According to SCAN, FeB-type YPt has a lattice parameter a of 7.116 Å, a b-axis lattice constant of 4.428 Å and a c-axis lattice parameter of 5.532 Å.

At the r²SCAN+D4 level, PbBi2S4 in Pnma shows a lattice parameter a of 11.976 Å, a b-axis lattice constant of 4.052 Å and a c-axis lattice parameter of 14.622 Å. In experiments on PbBi2S4 (Pnma), a = 11.802, b = 4.076, c = 14.569 Å (diffraction, on the paper's own axes).

At the MS2 level, RbBO₂ (rubidium metaborate) in R3̄c shows a lattice parameter a of 13.139 Å and a c-axis lattice parameter of 7.759 Å. As measured, it has a = 13.21, c = 7.78 Å.

At the B3LYP level, gamma-copper monoiodide shows a lattice parameter a of 6.223 Å. Measurements on it find a = 6.051 Å (marshite, sphalerite type, 299 K, X-ray diffraction).